1. LiInSe₂ in No. 33, (010) surface, d_slab = 12.6 Å: SCAN ionization potential 6.31 eV
2. Y₃Sc₄N₇ in No. 12: PBE mean distance from Y to its 6 nearest neighbours 2.393 Å
3. ZnAl₆SiN₈ in No. 6, neutral missing Al atom (v(Al)) (site 1 of 4), pure-element reservoirs, 32-atom supercell: PET-OMat-S+D3(BJ) (machine-learned potential) formation energy 9.47 eV
4. Ag in No. 225, (111) surface, d_slab = 4.8 Å: PBE work function 4.42 eV [observed: work function 4.46 eV ((111) face)]
5. Si4GeSn3 in Pmm2: PBEsol density of states within about 0.4 eV of the Fermi level 0.095 states/eV per atom
6. Rb₂N₂O₃Se₃ in No. 6: PBEsol (remark: doubtful) electron effective mass 6.44 m_e
7. InGa₂As₃ in No. 146, Si substituting for In (Si(In)) (site 2 of 2), substitution level 1/4: PBEsol lattice constant a 7.067 Å, lattice constant c 19.98 Å, mean distance from the doped site to its 4 nearest neighbours 2.391 Å, change in volume per atom -1.866 %
8. AuSn₄ in No. 15: PBEsol density of states within about 0.4 eV of the Fermi level 0.413 states/eV per atom
9. FeCoNi₂ in No. 8: PBEsol density of states within about 0.4 eV of the Fermi level 1.256 states/eV per atom, spin polarisation near the Fermi level -48.45 %, largest spin moment on one atom 2.329 μB
10. WTa₂ in No. 69, (010) surface, d_slab = 11.5 Å: EAM (force field) surface energy 2.16 J/m2
11. In2AlP3 in P3m1: HSE06@PBE calculated band gap 2.02 eV
12. rock-salt YBi in Fm-3m: PBE volume 31.7 Å³/atom